Simulation summary

We ran SevenNet-l3i5 (machine-learned potential) on In₂Ga₄PSb₄As [#6] and found that its average volume per atom is 29 Å³ per atom. When Cd4Hg2Se5S [P3m1] is calculated with DFT (PBEsol), the average volume per atom is 28 Å³ per atom. When ScAgP2S6 [P-31c] is calculated with PET-MAD-S 1.6+D3(BJ) (machine-learned potential), the average volume per atom is 21 Å³ per atom. Experiment gives it a volume of 21.28 Å³/atom (diffraction). We ran DFT (PBE) on TiMoC [P3m1] and found that its average volume per atom is 13 Å³ per atom. We ran EAM (force field) on NiAl₃ [#12] and found that its average volume per atom is 14 Å³ per atom. We ran MACE-MPA-0 (machine-learned potential) on Au₃CuSn₄ [#164] and found that its average volume per atom is 23 Å³ per atom. When Si₂CGe [#160] is calculated with PET-OMat-S (machine-learned potential), the average volume per atom is 15 Å³ per atom. When rutile CrO2 [P42/mnm] is calculated with MACE-MPA-0 (machine-learned potential), the average volume per atom is 10 Å³ per atom. In experiments on it, the volume is 9.50 Å³/atom (diffraction). When rhombohedral LaOF [R-3m] is calculated with DFT (PBEsol), the average volume per atom is 16 Å³ per atom. As measured, LaOF (R-3m) has a volume of 15.96 Å³/atom (diffraction). We ran DFT (PBE) on Hf₃N₂ [#160] and found that its average volume per atom is 14 Å³ per atom. We ran MEAM (force field) on Pd₂Ni₃ [#139] and found that its average volume per atom is 13 Å³ per atom. When Sn4SeS3 [Pm] is calculated with rev-vdW-DF2, the average volume per atom is 25 Å³ per atom. We ran PET-OMat-S+D3(BJ) (machine-learned potential) on Bi₂InSbTe₆ [#8] and found that its average volume per atom is 32 Å³ per atom. When TiSi₃O₈ [#71] is calculated with DFT (PBEsol), the average volume per atom is 9 Å³ per atom. We ran DFT (PBEsol) on Pd and found that its average volume per atom is 15 Å³ per atom. Experimentally, it has a volume of 14.71 Å³/atom (diffraction). We ran DFT (PBEsol) on Sc3Cu2AuSi3 [Amm2] and found that its average volume per atom is 16 Å³ per atom.